Simulation summary

| formula | symmetry | system | functional | remark | result | observed |
|---|---|---|---|---|---|---|
| Al<sub>3</sub>GaIn<sub>2</sub>P<sub>6</sub> | P-4m2 | - | GGA-PBEsol | - | long-wavelength refractive index (mean over directions) 3.088 | - |
| TiS | P6<sub>3</sub>/mmc | - | r2SCAN meta-GGA | - | volume 14.8 Å³ per atom | volume 15.18 Å³/atom (diffraction) |
| Ba<sub>5</sub>Sb<sub>4</sub>O<sub>15</sub> | P-3m1 | - | PET-MAD-S 1.6+D3(BJ) (machine-learned potential) | - | lowest optical phonon at the zone centre (negative if imaginary) 64.53 cm⁻¹ | - |
| BaCa2SiO5 | P-42m | - | r2SCAN meta-GGA | - | highest zone-centre vibration of the computed cell 921.5 cm⁻¹ | - |
| Al<sub>3</sub>InSbAs<sub>3</sub> | P3m1 | - | GGA-PBEsol | - | transverse speed of sound in a polycrystal 2.678 km/s; elastic Debye temperature 301.4 K | - |
| SrC<sub>2</sub> | C2/m | - | HSE06+BSE | - | binding energy of the lowest direct exciton 0.880 eV; refractive index at 589 nm with excitons 1.978 | - |
| HgRb<sub>2</sub>Br<sub>3</sub>Cl | Cm | - | r2SCAN meta-GGA | without LO-TO splitting | highest zone-center phonon 260 cm⁻¹ | - |
| WV<sub>3</sub> | Fm-3m | - | r2SCAN meta-GGA | - | lowest optical phonon at the zone centre (negative if imaginary) 203.6 cm⁻¹; electron-phonon coupling constant λ 0.861; electrons' mean free path at 300 K 3.379 nm | - |
| B5N4As | I-4 | - | GFN1-xTB (tight binding) | - | electron effective mass 0.69 electron masses | - |
| SnZn<sub>2</sub>Cs<sub>4</sub>Si | Amm2 | - | LC-ωPBE+SOC | - | calculated band gap 4.63 eV | - |
| TiCo7 | Fm-3m | on the lattice of TiRh7 | r2SCAN meta-GGA | doubtful | density of states within about 0.2 eV of the Fermi level 0.527 states/eV per atom; spin polarisation near the Fermi level -19.68 %; largest spin moment on one atom 2.008 μB | - |
| LaSrNO | R3m | - | GGA-PBEsol | doubtful: it relaxed to a cell whose proportions differ from the given one's by over 8% | volume 17.7 Å³ per atom | - |
| Rh<sub>5</sub>Ru | Cmmm | - | MACE-MPA-0 (machine-learned potential) | - | lowest optical phonon at the zone centre (negative if imaginary) 143.2 cm⁻¹ | - |
| Te<sub>2</sub>Se | R3m | - | rev-vdW-DF2 | - | volume 30.9 Å³ per atom | - |
| RbSr2TaO5 | Immm | - | r2SCAN meta-GGA | doubtful: two programs disagree under PBEsol | hole mass (harmonic mean over directions) 2.748 m_e | - |
| InScYN<sub>3</sub> | Imm2 | - | PET-OMat-S+D3(BJ) (machine-learned potential) | - | bulk modulus 172 GPa | - |